MS-PBEl predicts that orthorhombic Hf3Pd4Si4 (Immm) has a volume of 16 Å³/atom.
r²SCAN predicts that monoclinic As3N5 (C2/c) (pressure: 15 GPa) has a volume of 12 Å³/atom.
CHGNet 0.3.0 (machine-learned potential) predicts that orthorhombic Mg5TeSe4 (Immm) has a volume of 22 Å³/atom.
r²SCAN predicts that orthorhombic Ca2CdPSb (Cmc21) (uniaxially strained by +1% along [100]) has a volume of 27 Å³/atom.
GGA-PBEsol gives Ag2SiS3 (P21/c) (+1% biaxial strain in the (001) plane) a volume of 21 Å³/atom.
PET-OMat-S (machine-learned potential) predicts that trigonal Y2N3 (P-3m1) (remark: doubtful: it relaxed to a cell whose proportions differ from the given one's by over 8%) has a volume of 14 Å³/atom.
EAM (force field) gives rhombohedral Ti7Ni6 (R-3m) a volume of 14 Å³/atom.
SCAN+rVV10 gives cubic antiperovskite Ba3SnO a volume of 32 Å³/atom. As measured, it has a volume of 32.34 Å³/atom (diffraction).
HSE gives triclinic Ag2Al2S2TeSe (P1) (58% unlike-species pairs, P1 ordering) a volume of 24 Å³/atom.
r²SCAN gives hexagonal Ti3Co2Ga3 (P-62m) a volume of 14 Å³/atom.
GGA-PBEsol gives monoclinic AuSn4InSb4 (P2) (pressure: 1.5 GPa) a volume of 26 Å³/atom.
DFT-LDA gives Sb4TeSe3Br4 (P3m1) a volume of 29 Å³/atom.
PET-OMat-S (machine-learned potential) predicts that rhombohedral Co4NiCu3 (R-3m) has a volume of 11 Å³/atom.
r²SCAN+D3(BJ) gives trigonal Ti3S4SeTe (P3m1) a volume of 21 Å³/atom.
r²SCAN gives La2NiGa10 (I4/mmm) (+3% biaxial strain in the (100) plane) a volume of 20 Å³/atom.
GGA-PBEsol predicts that Pb4Ga4GeS12 (P-421c) (+1.2% biaxial strain in the (001) plane) has a volume of 23 Å³/atom. When unstrained Pb4Ga4GeS12 (P-421c) is measured, the volume is 23.43 Å³/atom (293 K, diffraction).
MACE-MPA-0 (machine-learned potential) gives hexagonal Zr5Ge3 (P63/mcm) a volume of 20 Å³/atom.
SevenNet-0 (machine-learned potential) predicts that rhombohedral La2PbSnO6 (R3) has a volume of 17 Å³/atom.
MACE-MPA-0 (machine-learned potential) predicts that Tl2Te (P-3m1) (+3% biaxial strain in the (0001) plane) has a volume of 39 Å³/atom. When unstrained Tl2Te (C2/c) is measured, the volume is 32.68 Å³/atom (293 K, diffraction).
MACE-MPA-0 (machine-learned potential) predicts that hexagonal RuGa2Al6 (P-62m) has a volume of 16 Å³/atom.
DFT-LDA predicts that PtPdSi4 (R-3m) has a volume of 16 Å³/atom.
rSCAN predicts that trigonal Mg2TaO3 (P-3m1) has a volume of 10 Å³/atom.
r²SCAN predicts that tetragonal Ag5Cu3 (P4/mmm) has a volume of 15 Å³/atom.
rMS-RPBEl gives rhombohedral CoRhCl6 (R-3) a volume of 22 Å³/atom.
r²SCAN gives tetragonal Ge9Sn (I-4) ((001) biaxial strain, ε = +0.8%) a volume of 24 Å³/atom.
r²SCAN predicts that rhombohedral TiTaCo3Ir (R3m) (remark: doubtful) has a volume of 13 Å³/atom.
SOGGA gives tetragonal PdNiInSn (P4mm) a volume of 17 Å³/atom.
BEEF-vdW gives cubic Be4FeSi (F-43m) a volume of 8 Å³/atom.
GGA-PBEsol gives monoclinic NaVO2 (P2/c) a volume of 10 Å³/atom.
GGA-PBEsol gives stannite Cu2HgSnSe4 (I-42m) (-1% biaxial strain in the (001) plane) a volume of 24 Å³/atom. As measured, unstrained Cu2HgSnSe4 (I-42m) has a volume of 24.25 Å³/atom (diffraction).
GGA-PBEsol gives tetragonal Ta6Mo (I4/mmm) (pressure: 1.5 GPa) a volume of 17 Å³/atom.
MACE-MPA-0+D3(BJ) (machine-learned potential) predicts that monoclinic ZrPtS4 (P2/m) ((100) biaxial strain, ε = +2%) has a volume of 21 Å³/atom.